Computed values

Q: What does PBEsol give for zinc selenide (ZnSe) (uniaxially strained by -2% along [111])?
A: The lowest zone-centre optic mode frequency (negative when imaginary) is 211.9 cm⁻¹.

Task: estimate the EAM (force field) result for NiPdPt<sub>2</sub>Co<sub>2</sub> (C2/m).
Answer: lowest zone-centre optic mode frequency (negative when imaginary) 81.60 cm⁻¹

Q: What does LDA give for HfO2 (P42/nmc) (+2.25% biaxial strain in the (001) plane)?
A: The lowest zone-centre optic mode frequency (negative when imaginary) is 42.18 cm⁻¹ and the one-third of the trace of the high-frequency dielectric tensor is 5.192.
In experiments on unstrained HfO2 (phase not stated), the electronic permittivity is 4 (from refractive index squared).

Q: What does MACE-MPA-0 (machine-learned potential) give for Nb<sub>2</sub>VCN<sub>2</sub> (P-3m1)?
A: The lowest zone-centre optic mode frequency (negative when imaginary) is 87.84 cm⁻¹.

Q: What does LDA give for SiGe (P-3m1) (uniaxially strained by -3% along [0001])?
A: The lowest zone-centre optic mode frequency (negative when imaginary) is 60.44 cm⁻¹.

Q: What does PBE+rVV10L give for AlInAsSb (P3m1)?
A: The lowest zone-centre optic mode frequency (negative when imaginary) is 39.33 cm⁻¹.

Q: What does PET-OMat-S (machine-learned potential) give for Zn2SeTe (P3m1)?
A: The lowest zone-centre optic mode frequency (negative when imaginary) is 43.27 cm⁻¹.

Q: What does PET-OMAD-S (machine-learned potential) give for indium phosphide (InP) (I4/mcm)?
A: The lowest zone-centre optic mode frequency (negative when imaginary) is -156.2 cm⁻¹.

Q: What does LDA give for a freestanding sheet of boron nitride (BN) (+2.4% uniaxial strain along the shortest lattice vector)?
A: The lowest zone-centre optic mode frequency (negative when imaginary) is 823.3 cm⁻¹.

Task: estimate the rev-vdW-DF2 result for HfZrC2 (P4/mmm).
Answer: lowest zone-centre optic mode frequency (negative when imaginary) 180.5 cm⁻¹

Task: estimate the PBE result for SbGaS<sub>2</sub>Te (Imm2).
Answer: lowest zone-centre optic mode frequency (negative when imaginary) -137.4 cm⁻¹

Q: What does PBE give for FeB-type HfSi (Pnma)?
A: The lowest zone-centre optic mode frequency (negative when imaginary) is 106.6 cm⁻¹.

Task: estimate the WC result for rutile magnesium fluoride (uniaxially strained by -1.5% along [100]).
Answer: lowest zone-centre optic mode frequency (negative when imaginary) 57.04 cm⁻¹

Task: estimate the PET-OMat-S (machine-learned potential) result for BiLiCd (P4/nmm).
Answer: lowest zone-centre optic mode frequency (negative when imaginary) 24.92 cm⁻¹

Q: What does PBEsol give for hexagonal sodium antimonide (biaxial ε<sub>∥</sub> = -0.75%, (0001) plane)?
A: The lowest zone-centre optic mode frequency (negative when imaginary) is 45.72 cm⁻¹.

Task: estimate the r²SCAN result for γ-copper(I) bromide (F-43m) (biaxial ε<sub>∥</sub> = +1%, (111) plane).
Answer: lowest zone-centre optic mode frequency (negative when imaginary) 125.6 cm⁻¹

Task: estimate the PET-OMAD-S (machine-learned potential) result for CdTiBi2 (R3m).
Answer: lowest zone-centre optic mode frequency (negative when imaginary) 51.75 cm⁻¹

Task: estimate the r²SCAN result for AlGaInP<sub>3</sub> (P3m1).
Answer: lowest zone-centre optic mode frequency (negative when imaginary) 63.20 cm⁻¹

Q: What does r2SCAN+D4 give for Ga<sub>3</sub>InTeSe<sub>3</sub> (P3m1) (P = 6 GPa)?
A: The lowest zone-centre optic mode frequency (negative when imaginary) is 31.00 cm⁻¹.

Q: What does PBEsol give for yttrium orthoaluminate (YAlO<sub>3</sub>) (Imma) (uniaxially strained by +1.5% along [001])?
A: The lowest zone-centre optic mode frequency (negative when imaginary) is 106.6 cm⁻¹, the one-third of the trace of the high-frequency dielectric tensor is 4.273 and the n<sub>∞</sub> (orientational average) is 2.067.
Experimentally, unstrained YAlO3 (Pnma) has a refractive index of 1.938 (at 589 nm). Experimentally, unstrained YAlO3 (orthorhombic distorted perovskite (Pbnm), Pnma) has an electronic permittivity of 3.625 (single crystal, along b, 300 K, spectroscopic ellipsometry).

Task: estimate the r²SCAN result for tetragonal chalcocite (copper(I) sulfide) (uniaxially strained by +1% along [110]).
Answer: lowest zone-centre optic mode frequency (negative when imaginary) 51.92 cm⁻¹

Task: estimate the PET-MAD-S 1.6 (machine-learned potential) result for VTaS<sub>5</sub> (I4mm).
Answer: lowest zone-centre optic mode frequency (negative when imaginary) -88.41 cm⁻¹

Q: What does PET-OMat-S (machine-learned potential) give for Co<sub>2</sub>Pt<sub>2</sub>Fe<sub>3</sub>Mn (Pmmm)?
A: The lowest zone-centre optic mode frequency (negative when imaginary) is 93.15 cm⁻¹.

Task: estimate the PBE+D3(BJ) result for wurtzite GaN (P63mc) (-1.5% uniaxial strain along [0001]).
Answer: lowest zone-centre optic mode frequency (negative when imaginary) 137.6 cm⁻¹, one-third of the trace of the high-frequency dielectric tensor 5.799 and n<sub>∞</sub> (orientational average) 2.408
Measurements on unstrained GaN (P63mc) find a refractive index of 2.5 (298 K). Measurements on unstrained GaN (wurtzite, P63mc) find an electronic permittivity of 5.35 (high-frequency).

Q: What does PBEsol give for Al<sub>4</sub>PAs<sub>3</sub> (R3m) (biaxial ε<sub>∥</sub> = -3%, (0001) plane)?
A: The lowest zone-centre optic mode frequency (negative when imaginary) is 55.68 cm⁻¹, the one-third of the trace of the high-frequency dielectric tensor is 9.136 and the n<sub>∞</sub> (orientational average) is 3.022.

Q: What does SevenNet-0 (machine-learned potential) give for Co<sub>3</sub>IrSi<sub>4</sub> (R3) (+2% strain along [0001], no Poisson relaxation)?
A: The lowest zone-centre optic mode frequency (negative when imaginary) is 101.8 cm⁻¹.

Q: What does PET-MAD-S 1.6 (machine-learned potential) give for YSc4N5 (I4/m) (-2% biaxial strain in the (110) plane)?
A: The lowest zone-centre optic mode frequency (negative when imaginary) is 200.7 cm⁻¹.

Q: What does PBEsol give for titanium monosilicide (TiSi) (Cmmm) (biaxial ε<sub>∥</sub> = +1.6%, (010) plane)?
A: The lowest zone-centre optic mode frequency (negative when imaginary) is 166.8 cm⁻¹.

Q: What does PET-OMat-S (machine-learned potential) give for Al<sub>4</sub>NPAs<sub>2</sub> (R3m)?
A: The lowest zone-centre optic mode frequency (negative when imaginary) is 56.24 cm⁻¹.

Task: estimate the PBEsol result for hcp lithium metal (biaxial ε<sub>∥</sub> = +3.6%, (11-20) plane).
Answer: lowest zone-centre optic mode frequency (negative when imaginary) 95.21 cm⁻¹

Q: What does PET-OMAD-S (machine-learned potential) give for Ga<sub>5</sub>Sb<sub>4</sub>Bi (I-4m2)?
A: The lowest zone-centre optic mode frequency (negative when imaginary) is 34.67 cm⁻¹.

Task: estimate the PBE result for Ge3C (Cm).
Answer: lowest zone-centre optic mode frequency (negative when imaginary) 59.01 cm⁻¹